Calculated properties

* Zn$_8$S$_5$Se$_3$ (P3m1), -2% (0001) biaxial strain: optB88-vdW theoretical band gap 1.34 eV
* titanium orthosilicate (F-43m): HSE06 theoretical band gap 5.69 eV
* Bi2O2Se (I4/mmm): GW (G0W0@PBE) theoretical band gap 1.11 eV
* Hf$_2$GeO$_6$ (Immm), lattice parameters set to Hf$_2$ZrO$_6$ values: GGA-PBEsol theoretical band gap 0.48 eV
* alpha-trisilicon tetranitride (P31c), -2.25% biaxial strain in (0001), no Poisson relaxation: HSE06 theoretical band gap 6.41 eV; vs experiment: unstrained Si3N4 (P31c): optical gap 5.6 eV (powder, diffuse reflectance edge)
* Co$_3$Pt$_3$Al$_2$ (Fmmm): PW91 theoretical band gap 0.00 eV
* GeSi$_{11}$ (P3m1), lattice parameters set to SnSi$_{11}$ values: HSE06 theoretical band gap 1.18 eV
* CsCl (Fm-3m), on the lattice of RbCl: GGA-PBEsol theoretical band gap 4.90 eV; vs experiment: unstrained CsCl (Pm-3m): band gap 8.3 eV
* CuAlO2 (R-3m): GGA-PBEsol theoretical band gap 0.43 eV
* Al$_2$AsBi (P-4m2): B3LYP theoretical band gap 1.05 eV
* Y2PtZn (P4/mmm), +1% biaxial strain in the (001) plane: r²SCAN theoretical band gap 0.00 eV
* RuPdZn$_2$ (Pmm2), +0.5% (010) biaxial strain: LDA theoretical band gap 0.00 eV
* Sc$_3$AlN$_4$ (P3m1), lattice parameters set to In$_3$AlN$_4$ values: GW (G0W0@PBEsol) theoretical band gap 3.74 eV
* Hf$_3$Sn$_3$N$_8$ (R-3m): GGA-PBEsol (remark: doubtful: the gap is so narrow that the bands may be crossed or inverted) theoretical band gap 0.12 eV
* 4H-carborundum, 15 GPa: GLLB-SC theoretical band gap 3.66 eV; vs experiment: SiC (4H, P63mc) at ambient pressure: band gap 3.26 eV (indirect)
* Ba$_2$CdB$_6$O$_{12}$ (R-3), [1-100]–[0001] shear strain: +4.5%: HSE06@PBE theoretical band gap 5.98 eV; vs experiment: unstrained Ba2CdB6O12 (R-3): band gap 4.59 eV (powder, UV-vis-NIR diffuse reflectance)
* RbW$_2$O$_6$ (Fd-3m): LDA theoretical band gap 0.00 eV
* GeSi$_3$ (P3m1), +1% (10-10) biaxial strain: PBEsol0 theoretical band gap 1.56 eV
* Ge$_2$Si (C2/m): r²SCAN theoretical band gap 0.72 eV
* ZrTiS$_4$ (P3m1), lattice parameters set to ZrSnS$_4$ values: rev-vdW-DF2 theoretical band gap 0.33 eV
* orthorhombic dibarium silicate: HSE06@PBE theoretical band gap 6.64 eV
* KYTi$_2$O$_6$ (P4/mmm), 6 GPa: RPBE theoretical band gap 1.75 eV
* IrCo$_2$Ga$_3$ (P4/mmm), 9 GPa: GGA-PBEsol theoretical band gap 0.00 eV
* NaLiBa$_2$As$_2$ (P-62m), -3% (10-10) biaxial strain: HSE06@PBE theoretical band gap 1.29 eV